Computed values

ordered Ta0.75Nb0.25C (Pmmm) | PET-OMAD-S (machine-learned potential) | mean atomic volume: 11.0 Å3/atom
Zr2N2S (P63/mmc), +1.5% [1-100] uniaxial strain | PET-MAD-S 1.6 (machine-learned potential) | mean atomic volume: 14.7 Å3/atom; vs lab value: unstrained Zr2N2S (P63/mmc): volume = 14.47 Å³/atom (diffraction)
TiZr2NbSi4 (Pmmm) | PBEsol | mean atomic volume: 16.1 Å3/atom
SnTiPb2O6 (P4mm) | vdW-DF-C09 | mean atomic volume: 13.3 Å3/atom